compound	symmetry	system	observed	method	result
Si3GeSn2	No. 119	at 3 GPa	-	GGA-PBEsol	lattice constant a 4.078 Å; lattice constant c 17.33 Å; density 4.543 g/cm³; mean distance to the nearest neighbour 2.480 Å
Pt2ZnCoO4	No. 10	-2% biaxial strain in the (100) plane	-	GGA-PBEsol	lattice constant a 5.092 Å; lattice constant b 2.769 Å; lattice constant c 6.113 Å; density 11.51 g/cm³; mean distance to the nearest neighbour 1.904 Å; shortest distance from Co to its first shell of neighbours 1.865 Å
CdI2-type hafnium diselenide	-	-0.5% biaxial strain in the (0001) plane	unstrained HfSe2 (P-3m1): a = 3.75, c = 6.16 Å (X-ray diffraction), density 7.46 g/cm³	PBE+D3(BJ)	lattice constant a 3.697 Å; lattice constant c 6.078 Å; density 7.765 g/cm³; mean distance to the nearest neighbour 2.665 Å; shortest distance from Hf to its first shell of neighbours 2.665 Å; longest distance from Hf to its first shell of neighbours 2.665 Å
BaSrTi2O6 (BST50)	No. 99	-	-	GGA-PBEsol	lattice constant a 3.929 Å; lattice constant c 7.923 Å; density 5.657 g/cm³; mean distance to the nearest neighbour 2.084 Å; shortest distance from Sr to its first shell of neighbours 2.698 Å; longest distance from Sr to its first shell of neighbours 2.800 Å
MnCo6Pt	No. 123	-	-	GGA-PBEsol	lattice constant a 3.536 Å; lattice constant c 7.058 Å; density 11.36 g/cm³; mean distance to the nearest neighbour 2.460 Å; shortest distance from Co to its first shell of neighbours 2.446 Å; longest distance from Co to its first shell of neighbours 2.551 Å
HfZrGe2O8	No. 119	-	-	GGA-PBEsol	lattice constant a 6.678 Å; lattice constant c 6.253 Å; density 6.467 g/cm³; mean distance to the nearest neighbour 1.811 Å
Ta2WMoSe8	No. 25	-	-	PBE+D3(BJ)	lattice constant a 3.352 Å; lattice constant b 12.63 Å; lattice constant c 5.814 Å; density 8.594 g/cm³; mean distance to the nearest neighbour 2.554 Å; shortest distance from Ta to its first shell of neighbours 2.573 Å
InGaAs2	No. 156	+1.5% biaxial strain in the (11-20) plane	-	GGA-PBE	lattice constant a 4.248 Å; lattice constant c 14.11 Å; density 5.097 g/cm³; mean distance to the nearest neighbour 2.577 Å; shortest distance from As to its first shell of neighbours 2.530 Å; longest distance from As to its first shell of neighbours 2.707 Å
Sr2HfNbO6	No. 123	-	-	GGA-PBE	lattice constant a 4.097 Å; lattice constant c 8.221 Å; density 6.532 g/cm³; mean distance to the nearest neighbour 2.213 Å
In4Se3S	No. 156	-	-	PBE+D3(BJ)	lattice constant a 3.983 Å; lattice constant c 16.56 Å; density 5.316 g/cm³; mean distance to the nearest neighbour 2.623 Å
ScGeSbTe4	Cmme	-0.8% biaxial strain in the (001) plane	-	GGA-PBE	lattice constant a 8.395 Å; lattice constant b 11.74 Å; lattice constant c 8.643 Å; density 5.848 g/cm³; mean distance to the nearest neighbour 2.954 Å; shortest distance from Sc to its first shell of neighbours 2.934 Å
CoB2SnO6	No. 148	-	a = 4.723, c = 14.911 Å (300 K, powder X-ray diffraction)	PBE+U	lattice constant a 4.779 Å; lattice constant c 15.12 Å